{"compound": "ScNbO4", "space_group": "P-4m2", "method": "LDA", "calculated E_g (direct) [eV]": 2.167, "measured": "ScNbO4 (P2/c): optical gap = 4.8 eV (from a fit with excitons, not a Tauc plot, at room temperature, by diffuse reflectance, on a powder)"}
{"compound": "anatase TiO₂", "space_group": "#141", "system": "under uniaxial strain of +2% in the [001] direction, other dimensions fixed", "method": "HSE06", "calculated E_g (direct) [eV]": 3.966, "measured": "unstrained TiO2 (anatase, I41/amd): smallest direct gap = 3.98 eV (experiment quoted from earlier work)"}
{"compound": "Li6SiMoO8", "space_group": "Pm", "system": "+1.5% biaxial strain in the (001) plane", "method": "PBE0@PBE", "calculated E_g (direct) [eV]": 5.443}
{"compound": "BiBaLi", "space_group": "#189", "system": "uniaxially strained by +2% along [0001]", "method": "PBE+D3", "calculated E_g (direct) [eV]": 0.514}
{"compound": "Mg2Cd3S4Se", "space_group": "R3m", "system": "on the lattice of Mg2Zn3S4Se", "method": "mBJ", "calculated E_g (direct) [eV]": 3.263}
{"compound": "Ba4PbTi5O15", "space_group": "P4/mmm", "system": "+0.75% biaxial strain in the (001) plane", "method": "PBE", "calculated E_g (direct) [eV]": 1.923}
{"compound": "Al5P4As", "space_group": "I-4", "system": "-2.4% uniaxial strain along [001]", "method": "HSE06@PBE", "calculated E_g (direct) [eV]": 2.824}
{"compound": "calcite-type AlBO₃", "space_group": "#167", "system": "(0001) biaxial strain, ε = +3%", "method": "HSE06@PBE", "calculated E_g (direct) [eV]": 7.767}
{"compound": "AlGaO₃", "space_group": "#8", "method": "TPSS", "calculated E_g (direct) [eV]": 3.480, "measured": "AlGaO3 (alloy, R-3c): band gap = 6.45 eV (film, XPS energy-loss onset)"}
{"compound": "HfSSe", "space_group": "P-3m1", "method": "PBE+D3(BJ)", "calculated E_g (direct) [eV]": 0.971}
{"compound": "Ag₂CO₃", "space_group": "#12", "method": "PBEsol", "calculated E_g (direct) [eV]": 0.294}
{"compound": "GaInBi₂O₆", "space_group": "#187", "system": "fixed Y₂InGaO₆ cell", "method": "HSE06@PBE", "calculated E_g (direct) [eV]": 3.221}
{"compound": "HfZrO₄", "space_group": "#115", "method": "GW (G₀W₀@PBEsol)", "calculated E_g (direct) [eV]": 6.110}
{"compound": "Al₂RbKGe₂O₈", "space_group": "#143", "method": "r2SCAN", "calculated E_g (direct) [eV]": 4.556}
{"compound": "GaInCu₂O₄", "space_group": "#187", "system": "under uniaxial strain of +1.5% in the [0001] direction, other dimensions fixed", "method": "PBE", "calculated E_g (direct) [eV]": 0.683}
{"compound": "V₆Na₃N₁₁", "space_group": "#100", "system": "under 2.5 GPa pressure", "method": "HSEsol", "calculated E_g (direct) [eV]": 2.062}